r²SCAN predicts that Al<sub>6</sub>As<sub>5</sub>P [P-4m2] has a theoretical widest gap near the Fermi level of 1.731 eV and a theoretical gap between filled and empty levels of 1.731 eV.
r²SCAN gives the (100) surface of HfCo4As2 [P42/mnm] (3.5 Å film) (remark: doubtful) a work function of 4.64 eV.
HSE gives a slab cut parallel to the (110) plane of IrYb (around 12 angstroms thick, outermost iridium swapped out for palladium) a density of states within about 0.2 eV of the Fermi level of 0.545 states/eV per atom.
r²SCAN predicts that a (10-10)-oriented CN<sub>3</sub>Zr<sub>4</sub> surface [P-3m1] (film thickness 13.8 Å) has a work function of 3.26 eV.
WC predicts that a (100)-oriented AuSbSn<sub>3</sub> surface [P2<sub>1</sub>/c] (film thickness 9.6 Å) has a work function of 4.25 eV.
GGA-PBEsol predicts that GaAl4P2As3 [Imm2] has a bulk modulus of 77 GPa.
HSE06+D3(BJ) gives a neutral W vacancy (next to 3 S and 3 Se) in W2Mo3S6Se4 [Cm] (30-atom cell, from the pure elements) (remark: doubtful: it includes the strain energy of another functional's geometry) a formation energy of 6.74 eV.
GGA-PBEsol gives a (11-20)-oriented CuGa<sub>2</sub>Ni<sub>3</sub>Zr<sub>2</sub> surface [P3m1] (film thickness 4.1 Å) a surface energy of 1.99 J/m².
TM gives the (110) surface of Pt [Fm-3m] (9.7 Å film) a work function of 5.19 eV. In experiments on it, the work function is 5.4 eV ((110) face).
r2SCAN+rVV10 predicts that a neutral Ag vacancy (V<sub>Ag</sub>) (next to 2 Ag, 5 Al and 5 Zn) in Ag<sub>3</sub>Al<sub>4</sub>Zn<sub>4</sub> [P-1] (33-site supercell) has a density of states within about 0.4 eV of the Fermi level of 0.298 states/eV per atom.
r²SCAN predicts that a neutral Eu vacancy (V<sub>Eu</sub>) in matlockite-type ClEuO (24-site supercell) has a density of states within about 0.4 eV of the Fermi level of 0.888 states/eV per atom, a spin polarisation near the Fermi level of 97.65 %, a net spin moment of the cell of 39 μB and a largest spin moment on one atom of 5.911 μB.
vdW-DF2 gives a (010)-oriented Co<sub>5</sub>Cr surface [Cm] (film thickness 4.9 Å) a density of states within about 0.2 eV of the Fermi level of 1.395 states/eV per atom, a spin polarisation near the Fermi level of -36.49 % and a largest spin moment on one atom of 1.648 μB.
HSE12 predicts that AsBa<sub>2</sub>GaSn [P2<sub>1</sub>/m] has an electron effective mass of 0.39 electron masses.
r²SCAN gives a (110)-oriented Hf<sub>4</sub>MoPd<sub>3</sub> surface [P4/mmm] (film thickness 9.2 Å) a density of states within about 0.2 eV of the Fermi level of 0.887 states/eV per atom.
vdW-DF2 gives a neutral Te vacancy (V<sub>Te</sub>) in BiCsSTe [R3m] (vs. pure elements, 28 atoms/cell) a formation energy of 1.58 eV.
HSE gives a (001) film of Sc2NiAl4Si2 (about 9 Å thick (on the ordered crystal's own axes)) a theoretical band gap of 0.00 eV.